Computed values

At the G0W0@r2SCAN level, NaAgF4 in I4/mcm (start: r²SCAN) shows a least direct gap by G0W0 from r2SCAN of 5.14 eV and an excess of the least direct gap over the band gap by G0W0 from r2SCAN of 0.07 eV.

According to G0W0@r2SCAN, In2Sc3KSe6 in C2/m, No. 12 (start: r²SCAN) has a least direct gap by G0W0 from r2SCAN of 1.79 eV and an excess of the least direct gap over the band gap by G0W0 from r2SCAN of 0.29 eV.

According to G0W0@r2SCAN, RuC2O2Cl2 in C2/c, No. 15 has a least direct gap by G0W0 from r2SCAN of 5.04 eV and an excess of the least direct gap over the band gap by G0W0 from r2SCAN of 0.00 eV.

According to G0W0@r2SCAN, Ca4Bi2O in I4/mmm (start: r²SCAN) has a least direct gap by G0W0 from r2SCAN of 2.26 eV and an excess of the least direct gap over the band gap by G0W0 from r2SCAN of 0.27 eV.

Experimentally, In0.5Al0.5P (alloy, F-43m) has a smallest direct gap of 2.69 eV (film, 5 K). At the G0W0@r2SCAN level, ordered In0.5Al0.5P in I-42d, No. 122 (start: r²SCAN) shows a least direct gap by G0W0 from r2SCAN of 2.52 eV and an excess of the least direct gap over the band gap by G0W0 from r2SCAN of 0.00 eV.

At the G0W0@r2SCAN level, Hf3Mg2Li2N6 in R-3m, No. 166 (start: r²SCAN) shows a least direct gap by G0W0 from r2SCAN of 3.52 eV and an excess of the least direct gap over the band gap by G0W0 from r2SCAN of 0.87 eV.

According to G0W0@r2SCAN, TiCdLi2Te4 in I-42m, No. 121 (start: r²SCAN) has a least direct gap by G0W0 from r2SCAN of 2.33 eV and an excess of the least direct gap over the band gap by G0W0 from r2SCAN of 0.55 eV.

At the G0W0@r2SCAN level, CdAlBS4 in I-4 shows a least direct gap by G0W0 from r2SCAN of 4.53 eV and an excess of the least direct gap over the band gap by G0W0 from r2SCAN of 0.00 eV.

According to G0W0@r2SCAN, AlCa2LiAs2Se in P2/m, No. 10 (start: r²SCAN) has a least direct gap by G0W0 from r2SCAN of 2.13 eV and an excess of the least direct gap over the band gap by G0W0 from r2SCAN of 0.00 eV.

According to G0W0@r2SCAN, Ca3GeO5 in P4/ncc, No. 130 (start: r²SCAN) has a least direct gap by G0W0 from r2SCAN of 5.75 eV and an excess of the least direct gap over the band gap by G0W0 from r2SCAN of 0.00 eV.